Calculated properties

Formula & Symmetry & System & measured & Method & Remark & Computed E_g [eV] \\
\hline
Ag3Sn & Pmm2, orthorhombic & - & Ag3Sn (Pmmn): band gap 0 eV (a metal, no gap) & MS-B86bl & doubtful: it relaxed to a cell whose proportions differ from the given one's by over 8% & 0.00 \\
MoWO5 & I4mm, tetragonal & - & - & r2SCAN+SOC & - & 0.00 \\
Cs2SN2 & R-3m, rhombohedral & - & - & HSE & - & 2.16 \\
GaCl & Cmcm, orthorhombic & +1.6% strain applied along the [001] axis & - & rVV10 & - & 0.00 \\
ordered Hg0.5Mg0.5S0.25Te0.5Se0.25 & Amm2, orthorhombic & - & - & vdW-DF-cx & - & 0.59 \\
La2AgMg & Amm2, orthorhombic & cell parameters taken from Sr2AgMg & - & HSE & - & 0.00 \\
α-V2O5 & Pmmn & +4.5% uniaxial strain along [010], other dimensions held & unstrained V2O5 (Pmmn): band gap 2.2 eV & PBE0 & doubtful: it relaxed to a cell whose proportions differ from the given one's by over 8% & 4.50 \\
Zr4CN2O & P2/m, monoclinic & cell parameters taken from Ti4CN2O & - & HSE12s & - & 0.00 \\
Nb2Pt3 & I4/mmm, tetragonal & cell parameters taken from Hf2Pt3 & - & PBEsol+DMFT & - & 0.00 \\
Co2ZnPb & Immm, orthorhombic & - & - & r²SCAN & - & 0.00 \\
BaPtS6 & P-1, triclinic & - & - & r²SCAN & - & 1.61 \\
Li2CrOF5 & Cm, monoclinic & - & - & HSE & - & 4.34 \\
BaCu2GaS4 & I-42m & - & - & HSE & - & 0.00 \\
ordered Mg0.25Cd0.5Hg0.25Se & P3m1, trigonal & cell parameters taken from MgCd2HgS4 & - & HISS+SOC & - & 1.71 \\
ordered Mg0.6Zn0.4S0.6Se0.4 & R3m, rhombohedral & - & - & DD-r2SCANH & - & 3.92 \\
Co6Zn3SiGe2 & Cmmm, orthorhombic & - & - & r²SCAN & - & 0.00 \\
hexagonal BN & - & [11-20]–[0001] shear strain: +1.2% & unstrained BN (hexagonal, P63/mmc): band gap 6.4 eV (approximate) & LDA & - & 3.99 \\
8H-SiC & P6_3mc, hexagonal & +3% [0001] uniaxial strain, lateral dimensions fixed & unstrained SiC (8H, P63mc): band gap 2.86 eV (indirect, exciton gap) & r²SCAN & - & 2.03 \\
LaYMn2Co2P4 & C222, orthorhombic & - & - & PBEsol+DMFT & - & 0.00 \\
rhombohedral Bi2Se3 & - & -3% strain applied along the [0001] axis & unstrained Bi2Se3 (rhombohedral, R-3m): band gap 0.3 eV (single crystal) & r²SCAN & - & 0.44 \\
Zn6TiO8 & Fm-3m, cubic & -0.75% strain applied along the [111] axis & - & HISS & - & 4.35 \\
PbHfO3 & R3m, rhombohedral & - & PbHfO3 (perovskite, Pbam): band gap 3.4 eV (optical measurement) & HSE12s & - & 4.28 \\
La3P2S & C2/m, monoclinic & - & - & r²SCAN & - & 0.00 \\
ordered Al0.75In0.25N & P-43m, cubic & - & - & revM06 & - & 5.67 \\
Mg2ScTaO6 & R3, rhombohedral & (0001) biaxial strain, ε = +1.5% & - & HSEsol & - & 5.99 \\
Rb2ZnGeS4 & I-42m, tetragonal & - & - & HSE & - & 3.82 \\
ordered In0.6Ga0.4As0.2Sb0.8 & R3m, rhombohedral & -1.5% strain applied along the [0001] axis & - & SOGGA & - & 0.00 \\
HfPtNiZn & Imm2 & - & - & HSE & - & 0.00 \\
TaSi2 & P4/nmm, tetragonal & - & TaSi2 (P6422): band gap 0 eV (a metal, no gap) & HISS & - & 0.00 \\
HfTi4NbN6 & P4/mmm, tetragonal & - & - & HSE & - & 0.00 \\
L21 NbFe2Al & - & - & - & LC-ωPBE & - & 5.75 \\
SrMg3SnN4 & Cm, monoclinic & (001) biaxial strain, ε = +2.25% & - & evGW@r2SCAN & - & 2.45 \\